Formula & Symmetry & System & Functional & Remark & Result & experiment \\
\hline
monoclinic La$_{2}$Y$_{2}$N$_{3}$F$_{3}$ & No. 6 & +1.6% uniaxial strain parallel to [001] & DFT-PBE & - & volume per atom 17.4 Å³ per atom & - \\
WIr & Pm-3m & - & DFT-PBE & - & volume per atom 15.7 Å³ per atom & WIr (Pmma): volume = 14.78 Å³/atom (diffraction) \\
rhombohedral indium gallium aluminum nitride In$_{5}$GaAlN$_{7}$ & No. 160 & under biaxial strain of +2.4% in the (0001) plane & HSE06+D3(BJ)-ATM & - & calculated min. direct gap 0.822 eV & - \\
hexagonal barium tungsten oxide BaW$_{6}$O$_{18}$ & No. 183 & under biaxial strain of +1.5% in the (0001) plane & DFT-PBEsol & - & volume per atom 14.9 Å³ per atom & - \\
orthorhombic MnAl$_{6}$ & - & - & DFT-PBEsol & - & unit-cell edge length a 7.497 angstrom; lattice constant b 6.425 angstrom; cell length c 8.764 angstrom; crystallographic density D$_{x}$ 3.411 g/cm³; mean NN distance 2.488 angstrom & a = 7.552, b = 6.498, c = 8.87 Å (on the paper's own axes), density = 3.3065 g/cm³ (single crystal, contains slight Zn, Zn0.03Mn0.96Al6, X-ray density) \\
Hf2Se3Te & P-3m1 & P3m1 order with 12% unlike pairs & PET-MAD-S 1.6 (machine-learned potential) & doubtful: it includes the strain energy of another functional's geometry & enthalpy of formation -1.38 eV/atom & - \\
AlB3N4 & P-6m2 & - & DFT-HSE06 & - & calculated band-gap energy 3.85 eV & - \\
monoclinic RbNaH$_{2}$O$_{2}$ & No. 6 & - & GW (G₀W₀@PBE) & - & calculated band-gap energy 5.27 eV & - \\
monoclinic PtNi$_{7}$Ge$_{2}$Si$_{6}$ & No. 6 & (010) biaxial strain, ε$_{∥}$ = +2.4%, ε$_{⊥}$ = 0 & DFT-PBEsol & - & mean density of states in a window of roughly ±0.4 eV centred on E$_{F}$ 0.315 states/eV per atom; strain energy 16.03 meV/atom; average in-plane normal stress (+ tensile, − compressive) 8.170 GPa & - \\
Ba2CdGe2O7 & P-421m & - & AM05 & - & calculated band-gap energy 3.02 eV & - \\
trigonal mercury zinc telluride HgZnTe$_{2}$ & No. 156 & - & DFT-PBEsol & - & enthalpy of formation -0.24 eV/atom & - \\
tetragonal barium copper arsenide BaCu$_{2}$As$_{2}$ & No. 139 & - & DFT-PBE & - & calculated band-gap energy 0.00 eV & - \\